First-principles data

Q: What does PBE give for a (111) thin film of Fe (t ≈ 8 Å, outermost Fe atoms replaced with Co)?
A: The total magnetic moment per atom is 1.64 Bohr magnetons per atom.

Q: What does PBEsol give for TiOF (R-3m)?
A: The total magnetic moment per atom is 0.33 Bohr magnetons per atom.

Task: estimate the r2SCAN result for the (110) FeAl surface (Pm-3m) (8.3 Å thick).
Answer: total magnetic moment per atom 1.08 Bohr magnetons per atom

Q: What does LDA give for Mg2CeLa (Fm-3m)?
A: The total magnetic moment per atom is 0.21 Bohr magnetons per atom.

Task: estimate the PBE result for the (001) MnTe2 surface (Fd-3m) (10.9 Å thick).
Answer: total magnetic moment per atom 1.01 Bohr magnetons per atom

Task: estimate the PBEsol result for a (100) film of WGeSi (about 8 Å thick, with V for the outermost Ge).
Answer: total magnetic moment per atom 0.14 Bohr magnetons per atom

Q: What does r2SCAN give for Mn3Fe2Pt3Ni4 (Pm) (remark: not the ground state)?
A: The total magnetic moment per atom is 1.70 Bohr magnetons per atom.

Task: estimate the PBE result for the (10-10) surface of hexagonal FeSe (P63/mmc) (6.6 Å film).
Answer: total magnetic moment per atom 1.40 Bohr magnetons per atom

Q: What does PBE give for Mo4GaS8 (F-43m)?
A: The total magnetic moment per atom is 0.07 Bohr magnetons per atom.

Q: What does PBE give for the (010) Na2CoRuO4 surface (C2/m) (4.5 Å thick) (remark: doubtful)?
A: The total magnetic moment per atom is 0.59 Bohr magnetons per atom.

Q: What does PBE give for the (110) FeNi3B2 surface (Fmm2) (3.6 Å thick)?
A: The total magnetic moment per atom is 0.49 Bohr magnetons per atom.

Task: estimate the PBE result for a (110) thin film of RuFe (t ≈ 8 Å, outermost Ru atoms replaced with Ni).
Answer: total magnetic moment per atom 1.93 Bohr magnetons per atom

Task: estimate the LDA result for a (0001) thin film of Ag (t ≈ 14 Å, outermost Ag atoms replaced with Fe) (remark: doubtful).
Answer: total magnetic moment per atom 1.01 Bohr magnetons per atom

Task: estimate the PBE result for DyFe2Ge2 (I4/mmm).
Answer: total magnetic moment per atom 1.25 Bohr magnetons per atom
Measurements on it find a saturation moment per atom of 2.04 μB (in a saturating field, along c, 2 K, SQUID magnetisation at 55 kOe).

Task: estimate the WC result for the (101) ThCr2Si2-type SrCo2P2 surface (3.5 Å thick).
Answer: total magnetic moment per atom 0.34 Bohr magnetons per atom

Task: estimate the PBEsol result for the (100) BaCoNiAs2 surface (I-4m2) (4.0 Å thick).
Answer: total magnetic moment per atom 0.19 Bohr magnetons per atom